With MACE-MPA-0+D3(BJ) (machine-learned potential), we obtain for Zn2Hg2CdS5 in R3m, #160 a formation energy of -0.53 eV per atom.

With r2SCAN, we obtain for Al3Ti2In2Sb7 in R3m, #160 a density of states within about 0.4 eV of the Fermi level of 0.250 states/eV per atom, a spin polarisation near the Fermi level of 31.94 % and a largest spin moment on one atom of 1.121 μB.

Experiment gives Ni0.5Pt0.5 (alloy, Fm-3m) an ordered moment of 0.28 μB (for Ni, magnetic diffuse neutron scattering). Calculations on L10 PtNi with LDA yield a density of states within about 0.2 eV of the Fermi level of 1.857 states/eV per atom, a mean Fermi velocity of 2.906 10⁵ m/s, a largest spin moment on one atom of 0.001 μB and a spin polarisation near the Fermi level of -25.36 %.

With PBEsol, we obtain for chalcopyrite silver aluminum selenide (remark: doubtful) a static dielectric constant of 9.5.

Calculations on AlNiPdZr in P-6m2, #187 with PET-OMat-S (machine-learned potential) yield a lowest optical phonon at the zone centre (negative if imaginary) of 94.85 cm⁻¹.

Calculations on Al2In5As3Sb4 in R3m, #160 with PET-OMAD-S (machine-learned potential) yield a shear modulus (Hill average) of 21.97 GPa, a Young's modulus (Hill average) of 57.09 GPa, an elastic constant C11 of 81.98 GPa, an elastic constant C12 of 31.50 GPa, an elastic constant C13 of 28.28 GPa and an elastic constant C33 of 86.82 GPa.

Calculations on Li2AgSc in Fm-3m, #225 with SevenNet-l3i5 (machine-learned potential) yield a bulk modulus of 45 GPa.

With MACE-MPA-0 (machine-learned potential), we obtain for PdCs2Te2 in Immm, #71 a volume of 39.4 Å³ per atom.

With PBEsol, we obtain for Co7Rh in Fm-3m, #225 (biaxial ε_∥ = +3%, (001) plane) a volume of 11.2 Å³ per atom.

With HSE06, we obtain for SbGaO3 in Pm-3m a density of 7.159 g/cm³, a mean distance to the nearest neighbour of 2.066 Å, a lattice constant a of 3.816 Å and a mean distance from the Sb site to its 12 nearest neighbours of 2.698 Å.

Calculations on NbTaN in Cm, #8 (+1.5% biaxial (001) strain at constant perpendicular cell length) with PBEsol yield a density of states within about 0.2 eV of the Fermi level of 0.376 states/eV per atom and a mean in-plane stress, positive in tension of 9.092 GPa.

With MACE-MPA-0 (machine-learned potential), we obtain for TiAlAgO4 in I-4, #82 a volume of 16.1 Å³ per atom.

With r2SCAN, we obtain for Sn5S6 in C2/m, #12 a calculated band gap of 0.00 eV.

Calculations on Mg2CdHgTe4 in I-4 (-1.5% biaxial strain in the (001) plane) with TASK yield a hole mass (harmonic mean over directions) of 0.395 m_e.

With HSE06, we obtain for SmSF in P4/nmm, #129 (under an applied pressure of 8 GPa) a net magnetic moment of 1.67 μB per atom.

With PBEsol, we obtain for MoPt2TeSe5 in Cm, #8 a bulk modulus of 45 GPa.